First-principles data

DFT-PBEsol run on tin(IV) nitride (space group P31c, no. 159), Ga(Sn) (site 1 of 2), 1 out of 12 finished: substitution energy = 0.46 eV
DFT-PBEsol run on In2SnSiO7(010) surface (space group Cm, no. 8), film 4.4 angstroms in thickness finished: electron affinity = 4.55 eV
PBE+D3(BJ) run on WVS4 (space group P-6m2, no. 187), Fe(W), 1 out of 4 finished: lattice constant a = 3.137 Å, lattice constant c = 11.73 Å, mean distance from the doped site to its 6 nearest neighbours = 2.322 Å, change in volume per atom = -1.518 %
rigid-ion Morse (force field) run on Mg2SiGeO6 (space group Cm, no. 8) finished: shear modulus (Hill average) = 71.17 GPa, Young's modulus (Hill average) = 181.2 GPa, highest zone-centre vibration of the computed cell = 917.2 cm⁻¹, energy of mixing from MgSiO3 and MgGeO3 in the C2/m structure = 11.23 meV/atom, Poisson's ratio (Hill average) = 0.273, longitudinal speed of sound in a polycrystal = 7.726 km/s
DFT-PBE run on stannic oxide(0001) surface (space group P3_221, no. 154), film 8.5 angstroms in thickness finished: computed band gap = 1.79 eV [measured: bulk SnO2 (P42/mnm): band gap = 3.47 eV (298 K)]
DFT-PBEsol run on Sr3CuFe2O6 (space group P4/mmm, no. 123), Vac(Sr)^× (site 2 of 2), 48 atoms per supercell finished: density of states within about 0.4 eV of the Fermi level = 0.448 states/eV per atom, spin polarisation near the Fermi level = -55.78 %, largest spin moment on one atom = 2.588 μB
DFT (r2SCAN) run on indium monochloride (space group Cmcm, no. 63) finished: computed smallest direct gap = 1.542 eV
DFT (LDA) run on ordered Cd0.5Hg0.5S(11-20) surface (space group P3m1, no. 156), film 4.2 angstroms in thickness (remark: doubtful: it includes the strain energy of another functional's geometry) finished: surface energy = 0.39 J/m²
GW (G0W0 from PBE) run on rubidium chloride (space group Pm-3m, no. 221) finished: computed band gap = 7.71 eV [measured: RbCl (NaCl type, Fm-3m): band gap = 8.2 eV]
optB86b-vdW run on B2 nickel monoaluminide(110) surface (space group Pm-3m, no. 221), film 12.3 angstroms in thickness (remark: doubtful: it includes the strain energy of another functional's geometry) finished: surface energy = 1.87 J/m²
DFT-PBE run on Mg2Cd(001) surface (space group Cmcm, no. 63), film 7.6 angstroms in thickness finished: surface energy = 0.55 J/m²
HSE06@PBE run on zinc-blende ZnS finished: computed smallest direct gap = 3.319 eV [measured: band gap = 3.84 eV (β, zincblende)]
rev-vdW-DF2 run on WHfS2Te2 (space group P-6m2), neutral Te-on-S antisite, 24-atom cell finished: mean outward shift of the defect site's first shell of neighbours = 0.116 Å, largest shift of a host atom = 0.144 Å
WC run on MnAl12(001) surface (space group Im-3, no. 204), film 7.4 angstroms in thickness (remark: doubtful: it includes the strain energy of another functional's geometry) finished: surface energy = 1.25 J/m²
DFT-PBEsol run on Ga2NP (space group P3m1, no. 156) finished: lattice constant a = 3.502 Å, lattice constant c = 5.841 Å
DFT-PBE run on ordered Ta0.5Nb0.5N(010) surface (space group Pmc2_1, no. 26), film 11.5 angstroms in thickness finished: mean distance to the nearest neighbour = 2.027 Å, distance between the film's outermost nuclei = 9.906 Å, shortest distance between two atoms = 1.968 Å
r2SCAN0 run on ordered In0.5Al0.5P (space group I-4m2, no. 119) finished: computed widest gap near the Fermi level = 2.819 eV, computed gap between filled and empty levels = 2.819 eV [measured: In0.5Al0.5P (alloy, F-43m): smallest direct gap = 2.61 eV (film, 6e+17 carriers per cm³, p-type cladding layer in laser structure, photoreflectance)]
MACE-MPA-0 (machine-learned potential) run on Co2NiCu2(001) surface (space group Immm, no. 71), film 12.4 angstroms in thickness finished: surface energy = 2.79 J/m²
r2SCAN+rVV10 run on TaZrTe3S (space group Pm) (remark: doubtful: it includes the strain energy of another functional's geometry) finished: energy of mixing from TaZrS4 and TaZrTe4 in the P2/m structure = 23.81 meV/atom
DFT (LDA) run on RhNiAs(100) surface (space group P4/nmm, no. 129), film 7.1 angstroms in thickness (remark: doubtful: it includes the strain energy of another functional's geometry) finished: surface energy = 2.09 J/m²
DFT-PBE run on ZnFeNiO4 (space group Imma, no. 74), Vac(Fe)^×, 28 atoms per supercell, pure elements as reference finished: formation energy = 3.82 eV
DFT-PBE run on Ta2WMo2C5 (space group P3m1, no. 156), Bi(W), 1 out of 4 finished: density of states within about 0.4 eV of the Fermi level = 0.401 states/eV per atom
DFT-PBEsol run on W2MoSi6 (space group C2/m, no. 12) finished: density of states within about 0.2 eV of the Fermi level = 0.091 states/eV per atom
PW91 run on SrCd2P2(0001) surface (space group P-3m1, no. 164), film 7.3 angstroms in thickness finished: ionization potential = 4.22 eV
rSCAN run on CdI2-type germanium(II) iodide (space group P-3m1, no. 164) finished: mean electron effective mass = 0.30 electron masses
DFT (LDA) run on defect chalcopyrite cadmium selenogallate finished: volume = 24.4 Å³ per atom [measured: volume = 25.28 Å³/atom (diffraction)]
SevenNet-0 (machine-learned potential) run on Pt (space group Fm-3m), neutral Pt vacancy, 27-atom cell, from the pure elements finished: formation energy = 0.80 eV [measured: Pt (fcc, Fm-3m): vacancy formation energy = 1.51 eV]
PET-OMat-S (machine-learned potential) run on MnCoNi6 (space group P4/mmm, no. 123), Mn(Co)^×, 32 atoms per supercell, pure elements as reference finished: formation energy = -0.57 eV
DFT-PBE run on germanium oxide, (100)-oriented slab, with a thickness of about 11 Å finished: electron affinity = 6.28 eV
DFT-PBEsol run on TaSi3C4(11-20) surface (space group P3m1, no. 156), film 4.7 angstroms in thickness finished: work function = 4.48 eV
DFT-PBEsol run on WMoB4 (space group R3m), (11-20) surface, 6.0 Å film finished: surface energy = 3.28 J/m²
DFT-PBE run on ZrTaMo (space group Cmmm), (010) surface, 13.9 Å film finished: work function = 4.21 eV